Computed values

Compound, Space group, Case, Method, Result, experiment
Mn2Fe3Cr(PO4)6, "P1, #1", (1-21) slab, r²SCAN, γ_surf 0.5 J/m^2, -
SiTeS, C2/m, (001) surface, r²SCAN, γ_surf 0.0 J/m^2, -
Ba5(BO3)3Br, "C222_1, #20", -, PBE0, V/N 18 Å^3/atom, -
LiSn(PO4)(OH), P-1, -, r²SCAN, enthalpy of formation -2.0 eV per atom, -
Tc3Co, "P6_3/mmc, #194", -, r²SCAN, density ρ 11.13 g cm⁻³; energy above the lowest-energy combination of other phases -1 meV per atom; cohesive energy E_c 5.87 eV per atom; total density of states (TDOS) at E_F 0.78 per eV per atom, -
Ba2(NO3)(OH)3, "P-62m, #189", -, rev-vdW-DF2, V/N 13 Å^3/atom, "volume = 13.09 Å³/atom (150 K, diffraction)"
TiFeNi6, "P4/mmm, #123", -, r2SCAN with spin-orbit coupling in second variation, orbital contribution μ_L to the moment of the most magnetic atom in r²SCAN 0.043 μB, -
Na2PtTe2, Cmc21, -, r2SCAN+rVV10, net magnetization 0.0 μB/atom, -
Ru5ZnSi4, "R-3m, #166", (11-20) slab, r²SCAN, E_vac − E_F 4.8 eV, -
Pb3Fe2F12, "P-1, #2", -, r2SCAN+U, B_0 41 GPa, -
BaCaSn, "Pnma, #62", -, HSE06, calculated direct band gap 0.69 eV; density ρ 4.28 g cm⁻³; energy above the lowest-energy combination of other phases -60 meV per atom, -
YIn2Pb, P4/mmm, -, r²SCAN, density ρ 8.39 g cm⁻³; energy above the lowest-energy combination of other phases 16 meV per atom; cohesive energy E_c 3.40 eV per atom; total density of states (TDOS) at E_F 0.43 per eV per atom, -
NiPdGe, "P4/nmm, #129", -, "r2SCAN+DMFT at 600 K with a fixed double counting, paramagnetic", paramagnetic DMFT band gap 0.0 eV; mass renormalisation factor within DMFT 1.13; Sommerfeld constant per formula unit calculated within DMFT 1.2 mJ/(mol K²); DMFT instantaneous local magnetic moment 0.964 μB; long-time local moment from DMFT 0.03 μB, -
post-perovskite CaPtO3, -, (011) slab, r²SCAN, γ_surf 1.6 J/m^2, -
V3Zn, "Cmmm, #65", -, PBEsol, shear modulus 59 GPa; modulus of elasticity 160 GPa, -
Sr2PbO4, "Pbam, #55", (001) slab, r2SCAN+rVV10, γ_surf 1.1 J/m^2, -